Simulation summary

1. Cu2SiO4 (I-42d): r2SCAN meta-GGA (remark: doubtful: two programs disagree under PBEsol) cell length c 6.357 Å
2. ZnAgCuSiSe4 (I-4, no. 82): PET-OMat-S (machine-learned potential) enthalpy of formation -0.37 eV per atom
3. stannite copper cadmium tin sulphide: r2SCAN meta-GGA density ρ 4.764 g/cm^3, mean nearest-neighbour distance 2.356 Å, cell parameter a 5.582 Å, cell length c 10.88 Å, mean bond length at the S site for 4-fold coordination 2.401 Å; vs lab value: density = 4.766 g/cm³ (tetragonal, X-ray density), a = 5.586 Å (298 K)
4. Mg5SSe4 (I4/mmm, no. 139), -1.5% biaxial strain parallel to (001): r2SCAN meta-GGA elastic strain energy 4.273 meV/atom, mean in-plane stress σ_∥ (positive = tensile) -2.378 GPa
5. 2H-MoTe2 (P63/mmc): r2SCAN+rVV10 enthalpy of formation -0.31 eV per atom; vs lab value: MoTe2 (P21/m): formation enthalpy = -84 kJ/mol (powder, 298.15 K, quoted from O'Hare and Hope)
6. YAuTe2 (R-3m): PBEsol on HSE06 bands+SOC isotropic average of the electron mobility at T = 300 K 30.23 cm2/V·s, μ_e,ab (300 K) 24.57 cm2/V·s, μ_n (∥ c, T = 300 K) 41.54 cm2/V·s, Tr(μ_h)/3 at T = 300 K 196.3 cm2/V·s, hole mobility in the ab plane at 300 K 184.4 cm2/V·s, hole mobility along the c axis at 300 K 220.2 cm2/V·s
7. Zr2Pt2AlSb (I-42d), on the lattice of Zr2Ni2AlSb: PET-OMat-S (machine-learned potential) min. optical phonon freq. at Γ (imag. as negative) 114.7 1/cm
8. CdZn2S2Se (R3m): BEEF-vdW enthalpy of formation -0.72 eV per atom
9. CdRu2Hf (P4/mmm, no. 123): DFT (PBEsol) aggregate compressional wave velocity V_P 4.869 km s⁻¹, aggregate shear-wave velocity V_S 2.496 km s⁻¹, Debye temperature from elastic constants 329.9 K
10. AuPtLaZn (R3m, no. 160): r2SCAN meta-GGA cell volume per atom 21.5 Å3/atom
11. Au4SrBa (P6/mmm, no. 191): r2SCAN meta-GGA bulk resistivity × MFP, c direction 41.20 10⁻¹⁶ Ω m²
12. PbCdF6 (R-3, no. 148), -1.5% biaxial strain parallel to (0001): r2SCAN meta-GGA min. optical phonon freq. at Γ (imag. as negative) 86.89 1/cm
13. ZrRh (Pm-3m, no. 221): r2SCAN meta-GGA (remark: without LO-TO splitting) highest phonon wavenumber at q = 0 (without LO–TO splitting) 158 1/cm
14. Zn2HgMg2Se5 (R3m, no. 160), +3% strain along [11-20], no Poisson relaxation: DFT (PBEsol) (remark: without LO-TO splitting) highest phonon wavenumber at q = 0 (without LO–TO splitting) 307 1/cm
15. BiK3F6 (R3, no. 146): r2SCAN meta-GGA average electron effective mass 1.51 m₀
16. strontium metasilicate (R-3, no. 148): HSE06 hybrid DFT calculated energy band gap 6.91 eV
17. Zn2SrGeSi (Fmm2, no. 42): AM05 density of states N(E) averaged over approximately E_F ± 0.4 eV 0.227 states/eV per atom
18. AgCu7 (Fm-3m, no. 225): r2SCAN meta-GGA density of states N(E) averaged over approximately E_F ± 0.2 eV 0.300 states/eV per atom
19. HgCd5Se6 (P31m, no. 157): r2SCAN+D3(BJ)-ATM enthalpy of formation -0.66 eV per atom
20. ZnRbCsS (F-43m, no. 216): WC average electron effective mass 0.30 m₀
21. calcium trisulfide (Aea2, no. 41), -2.25% biaxial strain parallel to (001): GAM calculated energy band gap 1.53 eV
22. Ba2LaTaO6 (R-3): HSE06 hybrid DFT calculated energy band gap 5.19 eV
23. InCuSr2O3S (P4/nmm, no. 129): DFT (PBEsol) orientationally averaged effective hole mass (harmonic average) 0.885 m₀
24. Y6C3Se2S (C2/m): DFT (PBEsol) bulk modulus B 106 GPa